First-principles data

When TlY2Th2O6 (I4/mmm) is calculated with r2SCAN meta-GGA, the largest atomic moment is 0.49 μB, the magnetisation is 0.00 T and the lead of parallel spins over the best other order is -154 meV per magnetic atom.
When Ba2CaGa (Cmmm) is calculated with r2SCAN meta-GGA, the largest atomic moment is 0.07 μB, the magnetisation is 0.03 T and the size of the spin polarisation at Fermi level is 5 %.
When Fe6GaAs (P-6m2) is calculated with r2SCAN meta-GGA, the largest atomic moment is 2.72 μB, the magnetisation is 1.84 T, the size of the spin polarisation at Fermi level is 39 % and the lead of parallel spins over the best other order is 69 meV per magnetic atom.
When double perovskite bismuth iron chromium oxide is calculated with r2SCAN meta-GGA, the largest atomic moment is 3.81 μB, the magnetisation is 0.19 T and the lead of parallel spins over the best other order is -58 meV per magnetic atom.
When FeCuAl3 (P3m1) is calculated with r2SCAN meta-GGA, the largest atomic moment is 1.63 μB, the magnetisation is 0.23 T, the size of the spin polarisation at Fermi level is 32 % and the lead of parallel spins over the best other order is 7 meV per magnetic atom.
When NbNiGa (Cmcm) is calculated with r2SCAN meta-GGA, the largest atomic moment is 0.43 μB, the magnetisation is 0.24 T, the size of the spin polarisation at Fermi level is 27 % and the lead of parallel spins over the best other order is 7 meV per magnetic atom.
When Mn2Pd4As (I4/mmm) is calculated with r2SCAN meta-GGA, the largest atomic moment is 4.11 μB, the magnetisation is 0.00 T, the size of the spin polarisation at Fermi level is 0.0 % and the lead of parallel spins over the best other order is -160 meV per magnetic atom.
When dicalcium ruthenate (Cmce) is calculated with r2SCAN meta-GGA (remark: the magnetic order is undecided), the largest atomic moment is 1.10 μB, the magnetisation is 0.27 T, the size of the spin polarisation at Fermi level is 100 % and the lead of parallel spins over the best other order is 1 meV per magnetic atom. As measured, Ca2RuO4 (Pbca) has an ordered moment of 1.3 μB (for Ru, by neutron diffraction, on a powder).
When K2NiF4-type Sr2MoO4 is calculated with r²SCAN+rVV10, the largest atomic moment is 0.84 μB, the magnetisation is 0.00 T, the size of the spin polarisation at Fermi level is 0.0 % and the lead of parallel spins over the best other order is -73 meV per magnetic atom.
When A15 niobium-germanium (Pm-3n) is calculated with r2SCAN meta-GGA (remark: the magnetic order is undecided), the largest atomic moment is 0.10 μB, the magnetisation is 0.09 T, the size of the spin polarisation at Fermi level is 11 % and the lead of parallel spins over the best other order is 2 meV per magnetic atom.
When KNi3HgS2 (R-3m) is calculated with r2SCAN meta-GGA (remark: the magnetic order is undecided), the largest atomic moment is 0.07 μB, the magnetisation is 0.00 T, the size of the spin polarisation at Fermi level is 0.0 % and the lead of parallel spins over the best other order is -0.8 meV per magnetic atom.
When TiTaO4 (Cmmm) is calculated with r²SCAN+rVV10, the largest atomic moment is 0.46 μB, the magnetisation is 0.15 T, the size of the spin polarisation at Fermi level is 74 % and the lead of parallel spins over the best other order is 22 meV per magnetic atom.